DFT results

Crystal; Symmetry; System; Method; Remark; Result; experiment
Al2InSb3; P3m1, no. 156; -; GGA-PBEsol; -; mean atomic volume 31.0 A^3/atom; -
Si2HfMo2N5; R3m; -; PET-OMat-S (machine-learned potential); -; mean atomic volume 9.6 A^3/atom; -
In7Bi; P-6m2; -; PET-MAD-S 1.6 (machine-learned potential); -; mean atomic volume 27.1 A^3/atom; -
InAgAu2Sn2; Immm; on the lattice of InCuAu2Sn2; GGA-PBEsol; -; "mean nearest-neighbor separation 2.806 angstrom; Ag-site bond length averaged over the 8 nearest neighbours 2.786 angstrom"; -
Fe2SrSi2O8; P-3, no. 147; -; PBE+U; -; mean atomic volume 15.1 A^3/atom; -
Pd4Ba2PAs3; P4mm, no. 99; +2% biaxial strain in (110), no Poisson relaxation; GGA-PBE; -; "mean nearest-neighbor separation 2.724 angstrom; smallest first-neighbour distance of phosphorus 2.462 angstrom; longest P–X distance (X = first-shell neighbor) 2.510 angstrom"; -
ordered Ge0.8Si0.2; Imma, no. 74; ε_biax = -0.75% in the (010) plane; GFN1-xTB (tight binding); -; "E_strain 1.141 meV atom⁻¹; average in-plane normal stress (+ tensile, − compressive) -1.021 GPa"; -
SrSnHf2O6; P4/mmm; -; GGA-PBEsol; -; "VRH shear modulus G 94.32 GPa; Hill-averaged Young's modulus 240.6 GPa; C11 363.1 GPa; C12 87.25 GPa; C13 85.28 GPa"; -
VSiC2; P6_3mc, no. 186; -; GGA-PBEsol; -; DOS near E_F (about ±0.2 eV) 0.493 states/eV per atom; -
Sn3PO4F3; R3, no. 146; -; GGA-PBE; -; "a-axis length 12.19 angstrom; c lattice constant 4.709 angstrom; D_calc 4.180 g/cm^3; mean nearest-neighbor separation 1.860 angstrom"; a = 11.854, c = 4.627 Å (single crystal, 295 K, single-crystal X-ray diffraction)
rock salt germanium monoselenide; Fm-3m, no. 225; -; PW91; -; incompressibility 59 GPa; GeSe (Pnma): bulk modulus = 37.9 GPa
ordered GeS0.5Se0.5; -; 2D slab, biaxial in-plane strain ε = +1%; GGA-PBE; doubtful: it relaxed to a cell whose proportions differ from the given one's by over 8%; lowest optical phonon frequency at Γ (imaginary shown as negative) 74.51 cm⁻¹; -